Simulation summary

tetragonal Cd4SSe2Te (P-4m2, No. 115)
functional: PET-OMAD-S+D3(BJ) (machine-learned potential)
wavenumber of the lowest-lying optical phonon at the Brillouin zone centre (negative if imaginary): 27.44 cm⁻¹

orthorhombic Pd3S (Cmcm, No. 63), -2% biaxial strain in the (010) plane
functional: MACE-MPA-0 (machine-learned potential)
V/N: 15.7 Å^3/atom

orthorhombic Sb4N6O (Pnnm, No. 58)
functional: r2SCAN+D4
V/N: 21.1 Å^3/atom

monoclinic W2Ta5 (C2/m, No. 12), -1% biaxial strain in the (001) plane
functional: hybrid DFT (HSE06)
calculated band gap: 0.00 eV

rhombohedral BiScBa2O6 (R-3, No. 148), on the lattice of Pb2ScBiO6
functional: hybrid DFT (HSE06)
calculated band gap: 3.97 eV

cubic Co2Ta (Fd-3m, No. 227)
functional: DFT (r2SCAN)
density of states N(E) averaged over approximately E_F ± 0.2 eV: 0.784 states/eV per atom
spin polarization ratio near the Fermi energy: 23.39 %
maximum site-projected spin moment: 1.460 μB

B1 indium(III) arsenide, at 4 GPa
functional: hybrid DFT (HSE06)
V/N: 21.7 Å^3/atom
expt.: InAs (F-43m) at ambient pressure: volume 27.79 Å³/atom (diffraction)

Ta2Co3NiSi6 (R3m), at 9 GPa
functional: DFT (r2SCAN)
V/N: 13.2 Å^3/atom

tetragonal CuSrF4 (I4/mcm, No. 140)
functional: DFT (r2SCAN)
maximum site-projected spin moment: 0.753 μB

trigonal ordered ZnS0.125Se0.875 (P3m1, No. 156)
functional: MS1
calculated smallest direct gap: 1.745 eV

monoclinic cadmium nitride (Cd3N2) (C2/m, No. 12), on the lattice of Ca3N2
functional: DFT (r2SCAN)
mean nearest-neighbour distance: 2.261 Å
Cd-site bond distance averaged over the first neighbor shell: 2.557 Å

tetragonal Al3FeMn2 (P4/mmm, No. 123), -2% biaxial strain in the (001) plane
functional: DFT (r2SCAN)
magnetic moment: 0.06 μ_B/atom

YIG (YIG)
functional: rev-vdW-DF2+U
magnetic moment: 1.25 μ_B/atom
expt.: saturation moment per atom 0.25 μB (garnet, single crystal, 5.5 K, vibrating sample magnetometry)

cubic MoV4Ti (F-43m, No. 216)
functional: hybrid DFT (HSE06)
stiffness matrix element C11: -54.39 GPa
stiffness matrix element C12: 338.6 GPa
stiffness matrix element C44: 10.92 GPa

Ag3In2 (P-3m1)
functional: RPA@r2SCAN
remark: doubtful: it includes the strain energy of another functional's geometry
enthalpy of formation: 0.00 eV per atom

MgCd2Cl6 (C2/m)
functional: DFT (r2SCAN)
orientationally averaged effective hole mass (harmonic average): 1.675 m_0

rhombohedral COTe (R3m, No. 160)
functional: GW (G0W0 from HSE06)
calculated band gap: 6.13 eV

zinc-blende SiGe (F-43m)
functional: DFT (LDA)
remark: doubtful: it includes the strain energy of another functional's geometry
ΔE vs. P4322 order: 3.412 meV/atom

TaW2Ge (Ama2)
functional: DFT (r2SCAN)
density of states N(E) averaged over approximately E_F ± 0.2 eV: 0.388 states/eV per atom

monoclinic C2H8MgN2O4Te2 (P21/c, No. 14), at 8 GPa
functional: r2SCAN+rVV10
V/N: 10.5 Å^3/atom

tetragonal Cd3SnSe4 (I4/mmm, No. 139), on the lattice of SnGe3Se4
functional: DFT (r2SCAN)
density of states N(E) averaged over approximately E_F ± 0.2 eV: 0.134 states/eV per atom

tetragonal Al3Ga2N4P (I-4m2, No. 119)
functional: hybrid DFT (HSE06)
calculated smallest direct gap: 1.414 eV

triclinic C7H7ClO4 (P-1, No. 2)
functional: PBEsol+D3
remark: doubtful: it includes the strain energy of another functional's geometry
enthalpy of formation: -0.52 eV per atom

InGa3Al2N6 (C222), -2% biaxial strain in the (001) plane
functional: PET-OMAD-S (machine-learned potential)
V/N: 11.5 Å^3/atom

trigonal Al3Ga3N4P2 (P3m1, No. 156), -3% uniaxial strain along [11-20]
functional: DFT-PBEsol
density of states N(E) averaged over approximately E_F ± 0.4 eV: 0.095 states/eV per atom
strain-induced change in total energy: 7.203 meV/atom
applied uniaxial stress (σ > 0 for tension): -5.707 GPa

Co6IrPt (P4/mmm)
functional: DFT (LDA)
magnetic moment: 1.26 μ_B/atom

Hf3ScP2 (P-4m2)
functional: GAM
density of states N(E) averaged over approximately E_F ± 0.2 eV: 0.569 states/eV per atom

Hf5S2Se6Te2 (P3m1)
functional: rev-vdW-DF2
density of states N(E) averaged over approximately E_F ± 0.4 eV: 0.217 states/eV per atom

orthorhombic Pt6MnZn5 (Immm, No. 71)
functional: DFT-PBEsol
remark: not the ground state
magnetic moment: 0.35 μ_B/atom

Sc4RuCo (P4/mmm)
functional: SevenNet-0 (machine-learned potential)
stiffness matrix element C44: 13.09 GPa
ν_H: 0.406
v_L (polycrystal): 4.243 km s⁻¹
polycrystalline transverse sound velocity: 1.690 km s⁻¹
θ_D from the mean sound velocity: 211.1 K

MoWS3Te, isolated sheet, +0.8% biaxial strain in its plane
functional: DFT-PBEsol
CBM effective mass: 0.47 m_0

Cu4ZnAl (C2/m)
functional: DFT-PBEsol
density of states N(E) averaged over approximately E_F ± 0.2 eV: 0.273 states/eV per atom
VRH shear modulus G: 43.59 GPa
Young's modulus (Voigt–Reuss–Hill average): 119.0 GPa
ν_H: 0.364
v_L (polycrystal): 5.078 km s⁻¹
polycrystalline transverse sound velocity: 2.346 km s⁻¹